Co₆IrPt [P-6m2] by DFT (r2SCAN) -> V/N 12 Å³ per atom
C8H6CrO4 [P-1] by r2SCAN+rVV10 -> V/N 11 Å³ per atom; vs measured: volume = 11.65 Å³/atom (137 K, diffraction)
cesium tetraphenylborate [I-42m] by r2SCAN+rVV10 -> V/N 11 Å³ per atom; vs measured: volume = 11.66 Å³/atom (295 K, diffraction)
Ni₆Ir₂Si [C2/m] by DFT (r2SCAN) -> V/N 12 Å³ per atom
Ba₄CuZn [P4/mmm] by r2SCAN+rVV10 -> V/N 41 Å³ per atom
Pr₂Fe₁₂P₇ [P3] by DFT (r2SCAN) -> V/N 13 Å³ per atom
TlV₂Cl₆ [C2/m] by r2SCAN+U+rVV10 -> V/N 27 Å³ per atom
Na₃Cu(NO₃)(P₂O₇)·3H₂O [P2₁/m] by r2SCAN+U -> V/N 11 Å³ per atom; vs measured: volume = 10.88 Å³/atom (150 K, diffraction)